Simulation summary

TiMnNiAl in #216 by PET-OMat-S (machine-learned potential) → shear modulus (VRH average) 90.10 GPa, aggregate Young's modulus Y (VRH) 231.6 GPa, c11 293.1 GPa, c12 123.3 GPa, c44 93.74 GPa, Poisson's ratio (Hill) 0.285
GeSnC3 in #166 by rVV10 (remark: without LO-TO splitting) → ω_max(Γ) 1058 cm-1
2H-WS2 in P63/mmc, +2.25% uniaxial strain along [11-20] by r2SCAN+rVV10 → average volume per atom 18.3 Å³/atom; vs experiment: unstrained WS2 (P63/mmc): volume = 17.68 Å³/atom (diffraction)
coesite (SiO2) by PET-OMAD-S (machine-learned potential) → average volume per atom 11.6 Å³/atom; vs experiment: volume = 12.71 Å³/atom (diffraction)
BaMn2Bi2O in #123 by HSE06 → maximum local spin moment 4.095 Bohr magnetons
Cs2NaInBr3Cl3 in #42 by TM → ΔHf -1.74 eV atom⁻¹
CeFeGe3 in I4mm by WC (remark: doubtful: the average over energy may be far from the value at the Fermi level itself, and can even change the other way) → DOS near EF (about ±0.2 eV) 1.112 states/eV per atom
In2Ga3As4P in I-4m2 by r²SCAN → density 5.227 g/cc, average nearest-neighbour interatomic distance 2.493 angstrom, a-axis lattice constant 4.097 angstrom, length of lattice vector c 29.14 angstrom, mean P-site bond distance (CN = 4) 2.544 angstrom
NaKAuAs in #40 by r²SCAN → average volume per atom 26.4 Å³/atom
TaV3P2 in #107 by HSE06 → theoretical energy gap 0.00 eV
Cr2CP2 in #166 by HSE06+D3(BJ) (remark: without LO-TO splitting) → ω_max(Γ) 729 cm-1
InSe in #58 by LDA (remark: doubtful: the gap is so narrow that the bands may be crossed or inverted) → theoretical minimum direct band gap 0.967 eV; vs experiment: InSe (rhombohedral, R3m): smallest direct gap = 1.35 eV
ordered Sc0.4Ga0.6N in #44 by r²SCAN → me* 0.82 mₑ
SrGeSeO6 in #149, using the SrGeTeO6 cell parameters by r²SCAN → static εr 11.3
Na2ZnSnS4 in I-42m by N12-SX (remark: doubtful) → mh* (harmonic average over directions) 1.731 mₑ
SrAu2Zn in #166, using the SrRh2Zn cell parameters by r²SCAN → minimum optical phonon frequency ω_min at the Γ point (imaginary modes negative) 72.97 cm-1, phonon-limited basal-plane resistivity at room temperature 8.568 uOhm cm, ρc (phonon-limited, 300 K) 39.00 uOhm cm, EPC constant λ 0.379, electron mean free path λ (300 K) 11.92 nm